Simulation summary

At the MACE-MPA-0 (machine-learned potential) level, PbBaZr₂O₆ (P4/mmm) shows a formation enthalpy of -2.97 eV/atom.
At the PBEsol level, CoCu (P4/mmm) shows a density of states within about 0.4 eV of the Fermi energy of 1.099 states/eV per atom, a spin polarization near the Fermi level of -68.71 %, a highest spin moment of any atom of 1.625 μ_B and a configurational energy (R3̄m ordering taken as zero) of 39.95 meV atom⁻¹.
According to r2SCAN+rVV10, AlB₃P₄ (P6̄m2) has a formation enthalpy of 0.34 eV/atom.
According to r2SCAN+D4, KBeN (Cmce) has a me* of 0.61 mₑ.
According to PET-OMat-S+D3(BJ) (machine-learned potential), Sc3InAl3N7 (I4mm) (+6.75% shear strain between [110] and [001]) has a ΔE vs. the undeformed cell of 24.14 meV atom⁻¹ and a τ_shear of 11.22 GPa.
According to r2SCAN+rVV10, β-NaFeO2-type lithium selenoindate (-1% biaxial strain in the (010) plane) has a me* of 0.25 mₑ.
At the LDA level, In₆GeS (P6̄m2) (at 0.5 GPa) shows a density of states within about 0.2 eV of the Fermi energy of 0.392 states/eV per atom.
According to rVV10, Ge₂SbGaTe₅ (P3m1) (P3m1 order with 30% unlike pairs) has a density of states within about 0.4 eV of the Fermi energy of 0.389 states/eV per atom and a relative energy taking the P3m1 atomic ordering with 20% unlike-species pairs as zero of -3.203 meV atom⁻¹.
At the PET-OMat-S (machine-learned potential) level, ordered NaSbTe₀.₅Se₁.₅ (Pm) (-2% biaxial strain in the (001) plane) shows a volume per atom of 27.4 Å³ per atom.
According to PBEsol, SnBi (Fm3̄m) has a Hill-averaged Poisson ratio of 0.306, a polycrystalline longitudinal sound velocity of 3.111 km/s, a transverse sound velocity vt of the polycrystalline aggregate of 1.645 km/s and a θD from the mean sound velocity of 175.2 K.
According to r²SCAN, Zn5S3SeTe (Imm2) has a theoretical bandgap energy of 1.63 eV.
According to r²SCAN, W3TeO12 (Pmm2) has a formation enthalpy of -1.93 eV/atom.
According to PBEsol, RbTlO2 (R-3m) has a theoretical bandgap energy of 0.94 eV.
At the PET-MAD-S 1.6 (machine-learned potential) level, PtNiSi₂ (Pmn2₁) (-1% biaxial strain in the (001) plane) shows a ΔE vs. the undeformed cell of 1.931 meV atom⁻¹ and a ⟨σ∥⟩ (tension positive) of -2.371 GPa.
At the PET-OMat-S (machine-learned potential) level, Fe₂Co₃Pt₃ (P4mm) (-1% uniaxial strain along [100]) shows a ΔE vs. the undeformed cell of 0.594 meV atom⁻¹ and a σ (uniaxial, tension positive) of -1.471 GPa.
At the PET-OMat-S (machine-learned potential) level, cubic barium metatitanate (Pm3̄m) (+2% biaxial strain in the (001) plane) shows a volume per atom of 13.5 Å³ per atom. As measured, unstrained BaTiO3 (Pm-3m) has a volume of 13.14 Å³/atom (298 K, diffraction).
According to PBEsol, YAg₂P₂ (I4/mmm) (remark: without LO-TO splitting) has an ω_max(Γ) of 322 cm-1.
According to HSE06@PBE, Al₃PAs₂ (Imm2) (-0.5% uniaxial strain along [010]) has a theoretical minimum direct energy gap of 2.278 eV.
According to PBEsol, Co₂Pd₂Mn (R3m) (+2.4% biaxial strain in the (0001) plane) has a length of lattice vector a of 2.732 Å, a cell parameter along the c axis of 30.64 Å, a density ρ of 9.699 g cm⁻³, a mean nearest-neighbour distance of 2.502 Å, a shortest center-to-vertex distance in the Co coordination polyhedron of 2.398 Å and a distance from Co to its farthest first-shell neighbor of 2.732 Å.
At the PBEsol level, Cr3AlB4 (Pmmm) (+1.5% uniaxial strain along [010]) shows a distance from B to its farthest first-shell neighbor of 1.743 Å and an average lateral strain of -0.322 %.
At the PBE level, ordered Ge₀.₂Si₀.₈ (R3m) (-1% uniaxial strain along [0001]) shows an average lateral strain of 0.165 %.
At the PBE level, Ga₂AlN₃ (Imm2) shows a density ρ of 5.068 g cm⁻³, a mean nearest-neighbour distance of 1.924 Å, a length of lattice vector a of 3.183 Å, a length of lattice vector b of 9.548 Å, a cell parameter along the c axis of 4.495 Å and a mean bond length between the N site and its 4 nearest neighbours of 1.949 Å.
At the r2SCAN+rVV10 level, corundum divanadium trioxide (+1.2% uniaxial strain along [0001]) shows a highest spin moment of any atom of 0.994 μ_B. In experiments on unstrained V2O3 (R-3c), the ordered moment is 1.2 μB (for V).
At the SevenNet-l3i5+D3(BJ) (machine-learned potential) level, Zn₂HfSnO₆ (R3) shows a bulk modulus K of 172 GPa.
According to PET-OMAD-S (machine-learned potential), Cd₅HgS₂Se₄ (P3m1) (+1.6% biaxial strain in the (0001) plane) has a ΔE vs. the undeformed cell of 3.671 meV atom⁻¹ and a ⟨σ∥⟩ (tension positive) of 1.328 GPa.
According to LDA, InBN₂ (Cmm2) (remark: doubtful: it includes the strain energy of another functional's geometry) has a formation enthalpy of -0.15 eV/atom.
At the PBE level, Pb₅C₃Ge₂ (Imm2) shows a formation enthalpy of 1.04 eV/atom.
According to MACE-MPA-0 (machine-learned potential), ZrWO5 (Pmn21) has a volume per atom of 15.1 Å³ per atom.
According to MACE-MPA-0 (machine-learned potential), SmNiFeSn₂ (I4̄m2) has a bulk modulus K of 77 GPa.
According to r2SCAN+SOC, Au₄Al₅Sn₃ (P4̄2m) (on the lattice of Au4Al5Ga3) has a density of states within about 0.4 eV of the Fermi energy of 0.252 states/eV per atom.
According to PBEsol, CsLuCl4 (P42/nmc) has a volume per atom of 39.0 Å³ per atom.
At the r²SCAN level, A7 elemental antimony (+2% uniaxial strain along [11-20]) shows a ΔE vs. the undeformed cell of 2.405 meV atom⁻¹ and a σ (uniaxial, tension positive) of 1.220 GPa.